DFT results

Crystal & Symmetry & System & Functional & Remark & Result & measured \\
\hline
Na6Si3OS8 & #14 & r²SCAN-relaxed geometry & r²SCAN0 & - & theoretical E_gap 5.63 eV & Na6Si3OS8 (monoclinic): band gap 3.57 eV \\
monoclinic GaTe & C2/m & on the r2SCAN+rVV10 structure & r²SCAN with spin-orbit coupling & - & theoretical E_gap 1.28 eV & band gap 1.8 eV (layered, 0 K) \\
ordered Ba0.6Sr0.4TiO3 & #12 & - & rVV10 & - & cell parameter a 16.957 Å; lattice constant b 5.658 Å; c-axis lattice parameter 6.930 Å; unit-cell angle β 105.79 ° & - \\
CdSc2S4 & Fd-3m & on the r2SCAN structure & CAM-B3LYP & - & theoretical lowest direct bandgap 4.68 eV & band gap 2.3 eV (spinel) \\
ScCu2 & #139 & - & DFT-r2SCAN & - & E_f -0.25 eV per atom & - \\
cubic Mg2Si & - & - & revTPSS & - & mean atomic volume 21.2 A^3/atom & volume 21.34 Å³/atom (diffraction) \\
rock salt VN & #225 & - & B3LYP & - & theoretical E_gap 1.70 eV & band gap 0 eV (NaCl type, a metal, no gap) \\
FeSi-type OsSi & - & - & DFT-PBE & - & E_f -0.35 eV per atom & formation enthalpy -65.2 kJ/mol (298 K) \\
Li3NiCoMnO6 & #5 & - & MS2 & - & E_f -1.88 eV per atom & - \\
BaZnOS & #63 & - & SCAN & - & cell parameter a 3.940 Å; lattice constant b 12.897 Å; c-axis lattice parameter 6.115 Å & a = 3.962, b = 12.854, c = 6.117 Å (240 K, diffraction, on the paper's own axes) \\
YbAs & #225 & - & OFR2 & - & theoretical E_gap 0.00 eV & band gap 0 eV (a metal, no gap) \\
α-BeBr2 & - & - & revTPSS & it relaxed far from the starting structure & mean atomic volume 43.0 A^3/atom & volume 26.77 Å³/atom (diffraction) \\